Simulation summary

Compound  Space group  System  Theory  Remark  Result  observed
PtSeTe  P3m1, no. 156  neutral Se-site vacancy (site 2 of 4), 36 atoms/cell  r2SCAN+SOC  -  electronic density of states near the Fermi level (within about 0.4 eV) 0.373 states/eV per atom  -
MnVSe3  Pm  neutral Se vacancy (next to 3 V), 30-atom cell  DFT-HSE06  -  cell spin magnetic moment 0.001 Bohr magnetons; largest atomic spin magnetic moment 4.278 Bohr magnetons  -
MgFeRhPt  F-43m  (110) surface, 6.4 Å film  DFT-HSE06  doubtful: it includes the strain energy of another functional's geometry  E_surf 1.71 J/m2  -
Ag2HgSeI2  Cmc21, no. 36  -  PET-OMat-S (machine-learned potential)  -  bulk modulus 17 GPa  -
Sb2SeTe2  P-1, no. 2  neutral Se-on-Te antisite defect (site 3 of 3), 30 atoms/cell  AK13  -  theoretical largest energy gap near the Fermi level 0.627 eV; theoretical HOMO-LUMO energy gap ΔE_HL 0.627 eV  undoped Sb2SeTe2 (R-3m): band gap 0.34 eV (296 K, optical transmission)
Co2Pt6Ni  Fmmm  (010) surface, 5.6 Å film  EAM (force field)  -  E_surf 2.46 J/m2  -
Hf2MoPtSi2  Pmn21, no. 31  -  optB88-vdW  -  electronic density of states near the Fermi level (within about 0.4 eV) 0.552 states/eV per atom  -
WPd12Sn3  P4/mmm, no. 123  -  DFT-PBEsol  -  enthalpy of formation -0.41 eV/atom  -
Lu6IrTe2  P-62m, no. 189  -  optPBE-vdW  -  electronic density of states near the Fermi level (within about 0.4 eV) 0.882 states/eV per atom  -
Ti3Ru4Al  Pmmm  -  DFT-HSE06  -  electronic density of states near the Fermi level (within about 0.4 eV) 0.291 states/eV per atom  -
ScPt2Zn  P63/mmc  neutral Sc interstitial, 32-atom cell  DFT-PBEsol  -  electronic density of states near the Fermi level (within about 0.4 eV) 0.411 states/eV per atom  -
TaMoS3Se  P3m1, no. 156  Bi substitutional on Se (next to 3 Ta), 1 out of 6  r2SCAN+D3(BJ)  -  electronic density of states near the Fermi level (within about 0.4 eV) 0.330 states/eV per atom  -